Computed values

Within r2SCAN+rVV10 with independent particles and HSE06's gap, where absorption reaches 1 per μm, gamma-CsI₃Pb (on the r2SCAN+rVV10 structure) is found to have a calculated optical band gap of 2.40 eV.
Within r2SCAN+rVV10, GdRu2 [P63/mmc] is found to have a formation energy from the elements of -0.25 eV atom⁻¹. When it is measured, the formation enthalpy is -65.1 kJ/mol (powder, direct synthesis calorimetry).
InPS₄ [I-4] was studied in LDA, where its a-axis length equals 5.514 angstrom and its lattice parameter c equals 8.915 angstrom. Experimentally, it has a = 5.623, c = 9.058 Å (diffraction).
Within r2SCAN+D4, Ag3CuS2 [I41/amd] is found to have a formation energy from the elements of -0.13 eV atom⁻¹.